Calculated properties

Calculations on LaSmSb2Te2 (P4mm, #99) with DFT-PBEsol yield a volume of 29 Å³/atom.
With DFT-PBEsol, we obtain for ordered Sc0.5Ga0.5N (P3m1, #156) a volume of 13 Å³/atom.
Calculations on LuGaN2 (R-3m) with optB88-vdW yield a volume of 12 Å³/atom.
With PET-OMAD-S (machine-learned potential), we obtain for zinc-blende GaN (+0.8% [001] uniaxial strain) a volume of 11 Å³/atom. Measurements on unstrained GaN (P63mc) find a volume of 11.52 Å³/atom (diffraction).